| compound | space group | experiment | functional | bulk elastic modulus [GPa] |
|---|---|---|---|---|
| ThGeO | Cmcm | - | r2SCAN | 126 |
| Li2Sr2AgAsTe2 | P63/mmc | - | r²SCAN+rVV10 | 41 |
| AlZr3GeSiTe3 | Pmn21 | - | r²SCAN+rVV10 | 93 |
| zinc hafnium nitride Zn19Hf20N40 | Cm | - | r2SCAN | 191 |
| Sr4H2O3 | R-3m | - | r2SCAN | 69 |
| TiWFe4BeSi | I41md | - | r2SCAN | 257 |
| CoBO3 | R-3c | - | r2SCAN | 243 |
| magnesium hafnium tin selenide Mg2HfSn2Se8 | P21 | - | r²SCAN+rVV10 | 47 |
| CaThN2 | I41/amd | - | r2SCAN | 131 |
| BiZn2O3(OH)3 | P21/m | - | r²SCAN+rVV10 | 92 |
| Zr5Ir3Au7 | Imm2 | - | r2SCAN | 174 |
| Li2Ba2Sr2Sc2HfO8Te2 | I4/mmm | - | r2SCAN | 86 |
| YZr2V3N3 | Pmm2 | - | r2SCAN | 190 |
| WIrAl intermetallic | F-43m | - | r2SCAN | 227 |
| BCT-ZnO | - | ZnO (P63mc): bulk modulus 143 GPa | r2SCAN | 138 |
| LiNbO3-type MgSnO3 | - | - | r2SCAN | 176 |
| hafnium tungsten carbide Hf2WC3 | C2/m | - | r2SCAN | 289 |
| SmTiO2N | Pmc21 | - | r2SCAN | 198 |
| zirconium gallium nitride Zr3GaN | Cmcm | - | r2SCAN | 153 |
| cesium dysprosium cadmium sulfide CsDyCdS3 | Cmcm | - | r²SCAN+rVV10 | 32 |
| Ni3As5 | Cmc21 | - | r2SCAN | 128 |
| Th2SiO6 | C2/c | - | r2SCAN | 183 |
| barium tungsten oxide Ba5W4O15 | P-3m1 | - | r²SCAN+rVV10 | 146 |
| calcium magnesium nitride CaMg2N2 | P-3m1 | - | r²SCAN+rVV10 | 113 |
| Sr5Y2Pd17 intermetallic | Cmm2 | - | r2SCAN | 96 |
| GeIr2O6 | P42/mnm | - | r2SCAN | 279 |
| AgIn5Hf2(BO3)8 | P-1 | - | r2SCAN | 160 |
| Sr5Bi2SnO12 | P21/c | - | r2SCAN | 118 |
| OsSbAs | Pmn21 | - | r²SCAN+rVV10 | 163 |
| Pd5Pb3 intermetallic | P2/c | - | r2SCAN | 114 |
| lithium tungsten nitride Li13W15N28 | P-3 | - | r2SCAN | 200 |
| Co12Zn3InN3 | Amm2 | - | r2SCAN | 201 |